| crystal | space group | system | observed | method | remark | result |
|---|---|---|---|---|---|---|
| hexagonal nickel selenide | P6_3/mmc | - | a = 3.661, c = 5.358 Å (single crystal, single-crystal X-ray diffraction), density 7.2 g/cm³ (hexagonal, 298 K) | PBE | - | lattice constant a 3.703 Å; lattice parameter c 5.225 Å; density 7.370 g/cc; mean NN distance 2.505 Å |
| Sr2SO5 | C2/m | - | - | SCAN | - | atomic volume 15.2 Å³/atom |
| MnRh2O4 | Fd-3m | - | - | CHGNet 0.3.0 (machine-learned potential) | - | atomic volume 11.9 Å³/atom |
| ordered TaS0.75Se1.25 | Pm | biaxially strained by -1% in the (001) plane | - | optB88-vdW | doubtful | D(E) averaged from about 0.4 eV below to about 0.4 eV above EF 0.630 states/eV per atom |